compound  symmetry  system  method  remark  result  experimental value
tetragonal Ca2AgAu4Sb3  P-4m2, #115  -  DFT-HSE06  -  calculated energy band gap 0.00 eV  -
tetragonal Co4Pd3Pt  I4/mmm, #139  -  DFT-PBEsol  -  electronic DOS in a window of about ±0.4 eV centered on the Fermi energy 1.204 states/eV per atom; spin polarization P close to the Fermi level -68.19 %; Voigt–Reuss–Hill shear modulus 106.4 GPa; VRH Young's modulus 275.0 GPa; frequency of the highest optical mode at Γ in the computed cell 268.7 cm-1; largest on-site spin moment 1.893 Bohr magnetons  -
tetragonal AgGaGeSe4  I-4, #82  fixed AgGaSiSe4 cell  DFT-HSE06  -  calculated energy band gap 2.27 eV  unstrained Ag0.5Ga0.5Ge0.5Se2 (alloy, I-42d): band gap 1.85 eV (optical absorption)
tetragonal Nb3Rh2Pt  P4/mmm, #123  -  DFT (LDA)  doubtful: it includes the strain energy of another functional's geometry  E_f -0.50 eV per atom  -
MgZrTiO5  Cmc21  -  rigid-ion Morse (force field)  -  K0 161 GPa  -
Na2PbCdCl6  R3  -  vdW-DF-cx  -  direction-averaged hole mass mh (harmonic mean) 1.826 m0  -
hexagonal TiWAl  P6_3/mmc, #194  -  HISS  -  calculated energy band gap 0.00 eV  -
monoclinic TaVSi2  P2/m, #10  -  PET-OMAD-S (machine-learned potential)  -  Voigt–Reuss–Hill shear modulus 59.16 GPa; VRH Young's modulus 159.3 GPa; ν_VRH 0.346; polycrystalline longitudinal elastic wave velocity vl 5.438 km/s; isotropic aggregate VS 2.640 km/s; elastic Debye temperature θD 365.7 K  -